DFT (LDA) run on MnCo2Pb3 (space group Cmmm), in the unit cell of MnCo2Sn3 finished: net spin moment = 0.56 μB/atom
PBEsol+SOC run on NaFeO6Br (space group P312), on the lattice of NaFeO6I finished: net spin moment = 0.22 μB/atom
SCAN run on LaFeF6 (space group Fm-3m), under biaxial strain of -1.6% in the (110) plane finished: net spin moment = 0.62 μB/atom
AM05 run on Ru3PtNi2 (space group P3m1) finished: net spin moment = 0.18 μB/atom
DFT-r2SCAN run on Mn2CoGa (space group F-43m), under biaxial strain of +2.4% in the (111) plane finished: net spin moment = 2.00 μB/atom; vs measured: unstrained Mn2CoGa (F-43m): saturation moment per atom = 0.5125 μB (polycrystal, 5 K, SQUID VSM magnetisation)
AM05 run on SrMnGe (space group P4/nmm), uniaxial strain ε = +2% along [001] finished: net spin moment = 0.74 μB/atom
r2SCAN+SOC run on FeBe3 (space group P4/mmm) (remark: not the ground state) finished: net spin moment = 0.00 μB/atom
TPSS run on CrPd2Ni3P3 (space group Amm2) finished: net spin moment = 0.19 μB/atom